Task: estimate the r2SCAN+D3(BJ) result for Sn₃S₅Se [No. 8].
Answer: average volume per atom 23.6 Å^3/atom

Task: estimate the rVV10 result for VCl2 [C2/m].
Answer: average volume per atom 21.1 Å^3/atom

Task: estimate the r2SCAN+SOC result for BaSnAs [No. 11].
Answer: average volume per atom 32.8 Å^3/atom

Task: estimate the r2SCAN result for Sr₂CaSb₂ [No. 36].
Answer: average volume per atom 37.8 Å^3/atom

Task: estimate the rev-vdW-DF2 result for Mo₂TiSi₃ [No. 38] (-0.75% uniaxial strain along [010]).
Answer: average volume per atom 14.2 Å^3/atom

Q: What does r2SCAN give for Zr₂Zn₃Ge [No. 25]?
A: The average volume per atom is 17.0 Å^3/atom.

Q: What does HSE06 give for cesium bromodichloride [No. 166]?
A: The average volume per atom is 35.4 Å^3/atom.

Q: What does PET-OMAD-S (machine-learned potential) give for VW₄ [No. 166]?
A: The average volume per atom is 15.2 Å^3/atom.

Q: What does PBEsol give for Zn₄SSe₂Te [No. 38]?
A: The average volume per atom is 22.9 Å^3/atom.

Q: What does LDA give for KMgSb [No. 129]?
A: The average volume per atom is 29.4 Å^3/atom.
Measurements on KMgSb (P4/nmm) find a volume of 31.65 Å³/atom (diffraction).

Q: What does r2SCAN+SOC give for Hf₂Nb₂In [No. 139]?
A: The average volume per atom is 20.2 Å^3/atom.

Q: What does SevenNet-0 (machine-learned potential) give for Ir₅Ni [No. 123]?
A: The average volume per atom is 13.9 Å^3/atom.

Task: estimate the HSE06 result for ScHfSn [No. 129].
Answer: average volume per atom 23.4 Å^3/atom

Q: What does SevenNet-0 (machine-learned potential) give for LaAuSe2 [C2/m] (-2% biaxial strain in the (001) plane)?
A: The average volume per atom is 30.2 Å^3/atom.

Task: estimate the r2SCAN+D3(BJ)-ATM+SOC result for TiNb₂Al [No. 131].
Answer: average volume per atom 17.0 Å^3/atom

Task: estimate the MS0 result for Al₅As₂Sb₃ [No. 119] (-1% biaxial strain in the (001) plane).
Answer: average volume per atom 26.7 Å^3/atom

Task: estimate the LDA result for BaNi3Ga2 [P6/mmm].
Answer: average volume per atom 15.6 Å^3/atom

Q: What does PBEsol give for Pt₂B [No. 194] (+1.5% biaxial strain in the (0001) plane)?
A: The average volume per atom is 12.8 Å^3/atom.

Task: estimate the r2SCAN-L result for Ir₄Ni₂AlIn₅ [No. 139].
Answer: average volume per atom 16.0 Å^3/atom

Task: estimate the HSE06 result for HfTiRu₂ [No. 225] (+1.2% biaxial strain in the (001) plane).
Answer: average volume per atom 15.9 Å^3/atom

Task: estimate the PET-MAD-S 1.6 (machine-learned potential) result for LaTiCu₂Ga [No. 119].
Answer: average volume per atom 18.7 Å^3/atom

Q: What does PET-MAD-S 1.6 (machine-learned potential) give for Al₃Ga₂As₅ [No. 44]?
A: The average volume per atom is 22.9 Å^3/atom.

Q: What does r2SCAN give for cubic antiperovskite Ca₃GeO (at 8 GPa)?
A: The average volume per atom is 18.8 Å^3/atom.
When Ca3GeO (Pm-3m) at ambient pressure is measured, the volume is 21.14 Å³/atom (diffraction).

Task: estimate the PET-OMat-S (machine-learned potential) result for YCo₃B₂ [No. 191].
Answer: average volume per atom 10.9 Å^3/atom
In the lab, it shows a volume of 11.18 Å³/atom (diffraction).

Task: estimate the HSE06 result for Zr₂CoSi₂ [No. 12] (+1.6% uniaxial strain along [010]).
Answer: average volume per atom 15.8 Å^3/atom

Task: estimate the PBEsol result for SrCaNiGa [No. 160].
Answer: average volume per atom 28.4 Å^3/atom

Q: What does optB88-vdW give for HfTe [P63mc]?
A: The average volume per atom is 28.3 Å^3/atom.

Task: estimate the r2SCAN+SOC result for TiIrGe [No. 187] (+0.75% uniaxial strain along [0001]).
Answer: average volume per atom 15.0 Å^3/atom

Task: estimate the AM05 result for AgHgBi₂As₂ [No. 6].
Answer: average volume per atom 24.4 Å^3/atom

Q: What does rVV10 give for CaN₂Cl₂ [No. 12] (+2.4% biaxial strain in the (001) plane)?
A: The average volume per atom is 25.9 Å^3/atom.

Q: What does HSE06 give for digold sulfide [No. 224] (at 4 GPa)?
A: The average volume per atom is 23.7 Å^3/atom.
Experiment gives Au2S (Pn-3m) at ambient pressure a volume of 21.09 Å³/atom (diffraction).

Task: estimate the PET-OMat-S (machine-learned potential) result for LiVCoAl [F-43m] (-1.2% biaxial strain in the (001) plane).
Answer: average volume per atom 11.8 Å^3/atom